Calculated properties

Task: estimate the r2SCAN meta-GGA result for double perovskite TaLa2NaO6 (sheared by +1.5% between the [010] and [001] axes).
Answer: theoretical direct band gap 4.622 eV

Task: estimate the r2SCAN0 result for Cs2TlCl5 (I4mm) (+1.5% uniaxial strain along [110]).
Answer: volume 37 Å³ per atom
In experiments on unstrained Cs2TlCl5 (Pnma), the volume is 32.49 Å³/atom (diffraction).